Computed values

With r²SCAN, we obtain for the (110) surface of Ra2LuMoO6 in Fm-3m (11.8 Å film) a mean nearest-neighbour (NN) spacing of 2.159 angstrom, an extent of the slab's atomic coordinates along the surface normal of 11.37 angstrom and a min. internuclear distance of 1.778 angstrom.
With PBEsol, we obtain for a (11-20)-oriented Bi₂TbLi₃ surface in P-3m1, No. 164 (9.2 Å thick) a mean nearest-neighbour (NN) spacing of 2.805 angstrom, an extent of the slab's atomic coordinates along the surface normal of 7.382 angstrom and a min. internuclear distance of 2.697 angstrom.
With HSE06+D3(BJ), we obtain for an ultrathin sheet of Zr₂Hf₂S₅Te₃ in Pm, No. 6 (2 monolayers) a density of states within about 0.2 eV of the Fermi energy of 0.082 states/eV per atom.
With HSE06, we obtain for a neutral O interstitial (Oᵢ) in SnTi₂Ba₃O₉ in P-3m1, No. 164 (30 atoms/cell) a calculated largest spacing between adjacent energy levels near the Fermi level of 4.017 eV and a calculated HOMO-LUMO gap of 4.017 eV.
With r²SCAN, we obtain for Fe₃Li₃Cs₃AsS₅ in P1, No. 1 (middle impurity pair) a lattice parameter a of 8.146 angstrom, a b of 9.667 angstrom, a length of lattice vector c of 9.736 angstrom and a minimum As–As separation of 4.365 angstrom.
When bulk NaAsS2 (P21/c) is measured, the band gap is 2.23 eV. Calculations on a (001)-oriented NaAsS₂ surface in C2/c, No. 15 (11.0 Å thick) with HSE12 yield a calculated lowest direct bandgap of 2.204 eV.
With HSE06, we obtain for the (100) surface plane of GaI₂ (digallium tetraiodide) in C2, No. 5 (12.4 Å thick) a calculated band gap of 3.43 eV.
Calculations on AlCo₂Ir₂Ti₂Mg in P-4m2, No. 115 with r²SCAN yield a density of states within about 0.4 eV of the Fermi energy of 0.312 states/eV per atom, a spin polarization near EF of 63.28 % and a maximum spin magnetic moment on a single atom of 1.115 Bohr magnetons.
With HSEsol, we obtain for a (001)-oriented Al₆AuPd₅ surface in P2/m, No. 10 (6.5 Å thick) (remark: doubtful: it includes the strain energy of another functional's geometry) a surface energy of 1.49 J m⁻².
With r²SCAN, we obtain for a neutral In vacancy (site 4 of 5) in In5Ga2P5As2 in Imm2 (28-atom cell, from the pure elements) a defect formation enthalpy ΔHf of 4.72 eV.
With r²SCAN, we obtain for Au₃YCa₂ in Cmmm, No. 65 a density of states within about 0.4 eV of the Fermi energy of 0.574 states/eV per atom.
Experimentally, RuScBa2O6 (Fm-3m) has an ordered moment of 2.04 μB (for Ru, 3 K, neutron powder diffraction). With optPBE-vdW, we obtain for RuScBa₂O₆ in Fm-3m, No. 225 (remark: not the ground state) a density of states within about 0.4 eV of the Fermi energy of 0.271 states/eV per atom, a spin polarization near EF of 43.33 % and a maximum spin magnetic moment on a single atom of 1.777 Bohr magnetons.
Calculations on a (001)-oriented Nb₂Ti₃C₄ surface in C2/m, No. 12 (13.1 Å thick) with HSE06 (remark: doubtful: it includes the strain energy of another functional's geometry) yield a surface energy of 2.60 J m⁻².
Calculations on Ir₄Ti₄LuGd in Cmmm, No. 65 with HSE06 yield a density of states within about 0.4 eV of the Fermi energy of 0.592 states/eV per atom, a spin polarization near EF of 3.32 %, a maximum spin magnetic moment on a single atom of 7.355 Bohr magnetons and a GdTi₂Ir₂–LuTi₂Ir₂ mixing energy (I4/mmm endmembers as reference) of 1.472 meV atom⁻¹.
Calculations on a neutral Ta vacancy (site 2 of 2) in Hf3Ta2S3Se7 in P3m1 (45-atom cell, from the pure elements) with HSE06+D3(BJ) (remark: doubtful: it includes the strain energy of another functional's geometry) yield a defect formation enthalpy ΔHf of 3.83 eV.
Calculations on a (010)-oriented Ti₇HfN₄ surface in Imm2, No. 44 (3.5 Å thick) with r²SCAN yield a density of states within about 0.2 eV of the Fermi energy of 0.850 states/eV per atom.
Calculations on a (100)-oriented TaTiSb surface in I4/mmm, No. 139 (8.0 Å thick) with r²SCAN yield a workfunction of 4.29 eV.
Calculations on a (100)-oriented In₅PAs₄ surface in I4/mmm, No. 139 (6.0 Å thick) with r²SCAN yield a workfunction of 4.69 eV.
Calculations on a neutral Ag-site vacancy (V_Ag) in AgAu₅ in Amm2, No. 38 (36-atom cell, Ag-rich growth conditions) with HSE06 (remark: doubtful: it includes the strain energy of another functional's geometry) yield a defect formation enthalpy ΔHf of 0.81 eV.
With HSE06, we obtain for a neutral Rh antisite on the Ge site (Rh_Ge) (site 1 of 4) in Pd₃RhGe₄ in Pm, No. 6 (32 atoms/cell) a density of states within about 0.4 eV of the Fermi energy of 0.311 states/eV per atom.
Calculations on Ta₄Ca₄SO₁₃ in P1, No. 1 (near configuration) with r²SCAN+rVV10 (remark: doubtful: it includes the strain energy of another functional's geometry) yield a defect pairing energy (negative when pairing is favourable) of -0.545 eV.
With LDA, we obtain for a neutral Ca vacancy (9-fold site) in Ca5Si2Bi in Fmmm (32-atom cell) a density of states within about 0.4 eV of the Fermi energy of 0.316 states/eV per atom.
Calculations on a sheet of As2O3 in C2 (1 layer) with r²SCAN+rVV10 yield an E_vac − E_VBM of 6.26 eV.
With r²SCAN, we obtain for the (110) surface of Mg2IrZn2 in C2/c (8.5 Å film) a mean nearest-neighbour (NN) spacing of 2.542 angstrom, an extent of the slab's atomic coordinates along the surface normal of 7.364 angstrom and a min. internuclear distance of 2.474 angstrom.
With HSE06, we obtain for Ge at the As position (Ge_As) (next to 1 Al and 3 Ga) in Al₂Ga₂N₃As in P1, No. 1 (substitution level 1/4) (remark: doubtful: it includes the strain energy of another functional's geometry) a substitution energy of 0.99 eV.
Calculations on the (100) surface of Sr2Ti2Bi2OF2 in I4/mmm (8.1 Å film) with HSE06 (remark: doubtful: this k-mesh is coarse for a metal) yield a workfunction of 2.27 eV.
With SCAN, we obtain for a (001)-oriented PbTe₂ surface in Pnnm, No. 58 (9.5 Å thick) (remark: doubtful: it includes the strain energy of another functional's geometry) a surface energy of 0.19 J m⁻².
Calculations on FeSeO₄ (ferrous selenate) in Pmn2₁, No. 31 with PBEsol (remark: not the ground state) yield a bulk elastic modulus of 84 GPa.
With LDA, we obtain for Pb at the Al position (Pb_Al) in AlCu₇ in Fm-3m, No. 225 (substitution level 1/4) a density of states within about 0.4 eV of the Fermi energy of 0.286 states/eV per atom.
With HSE06, we obtain for the (100) surface plane of Be₄B (tetraberyllium boride) in P4/nmm, No. 129 (8.3 Å thick) a workfunction of 4.91 eV.
Calculations on Ni₃Rh₄Ge in I4/mmm, No. 139 with vdW-DF-C09 yield a calculated band gap of 0.00 eV.
With WC, we obtain for MgYPd5AsP in P4mm a cell volume per atom of 16.2 Å³/atom.